According to LDA, WTiSi2 [P-6m2] has a ΔH_f of -0.35 eV atom⁻¹.
According to LDA, ZrSiC2 [P3m1] (ε_biax = +1% in the (0001) plane) has a volume per atom of 13.0 A^3/atom.
At the SevenNet-0 (machine-learned potential) level, Co2NiIn [I4/mmm] shows an elastic stiffness constant C44 of 41.19 GPa and a polycrystalline Poisson's ratio ν (Hill average) of 0.407.
According to GGA-PBEsol, PdPtNi2Si4 [Pm] has a volume per atom of 13.3 A^3/atom.
At the GGA-PBEsol level, SnSiO4 [P21/c] (-1.2% biaxial strain in the (001) plane) shows a volume per atom of 9.7 A^3/atom.
According to PBEsol+D3(BJ), In9Ga3Se6TeS5 [P31m] has a calculated band gap E_g of 0.49 eV.
Experiment gives LiCdCoF6 (P-31c) a = 5.086 Å (Guinier-de Wolff X-ray powder diffraction). According to GGA-PBE, LiCdCoF6 [P-31c] (treated as non-magnetic) has a cell parameter a of 5.076 Å, a lattice parameter c of 9.627 Å, a crystallographic density D_x of 4.518 g/cm^3 and a nearest-neighbor distance averaged over all atoms of 1.925 Å.
According to GGA-PBEsol, SrCaRu2O6 [I-42m] (+1% biaxial strain in the (001) plane) has a cell parameter a of 5.479 Å, a lattice parameter c of 7.714 Å, a crystallographic density D_x of 6.107 g/cm^3, a nearest-neighbor distance averaged over all atoms of 2.054 Å, a min. Ru–1NN distance of 1.928 Å and a largest Ru–ligand distance in the first coordination shell of 1.994 Å.